## hexagonal Laves phase ScFe2 (#194)
r²SCAN+D4 results
E_f: -0.15 eV per atom

## zinc-blende boron monophosphide
r2SCAN results
length of lattice vector a: 4.535 Å
lab value: a = 4.538 Å (zincblende, 298 K)

## Mg2Cu intermetallic (#70)
vdW-DF-cx results
E_f: -0.09 eV per atom
lab value: formation enthalpy = -29 kJ/mol, or -0.099 eV per atom (by calorimetry)

## strontium dioxide (SrO2) (#139)
SCAN results
length of lattice vector a: 3.525 Å
length of lattice vector c: 6.652 Å
lab value: a = 3.57, c = 6.63 Å (tetragonal, X-ray diffraction)